{"formula": "ThNF", "sg": "R-3m, no. 166", "xc": "r2SCAN with spin–orbit coupling", "r2SCAN+SOC band gap [eV]": 2.56, "measured": "band gap 3.0 eV (approximate experimental value)"}
{"formula": "Ta2Mn3Fe", "sg": "R-3m, no. 166", "xc": "r2SCAN", "Fe spin moment magnitude (with SOC) [μ_B]": 2.09}
{"formula": "Ba2SiSe3S", "sg": "P2_1/m, no. 11", "xc": "r2SCAN+rVV10", "dNN(Si–S) [Å]": 2.13, "dNN(Si–Se) [Å]": 2.26, "dNN(Ba–Se) [Å]": 3.18}
{"formula": "La4Y3ScTe8", "sg": "R-3m", "xc": "r2SCAN+rVV10", "avg. Bader charge (La) [e]": 1.43, "avg. Bader charge (Y) [e]": 1.67, "avg. Bader charge (Sc) [e]": 1.53, "avg. Bader charge (Te) [e]": -1.54}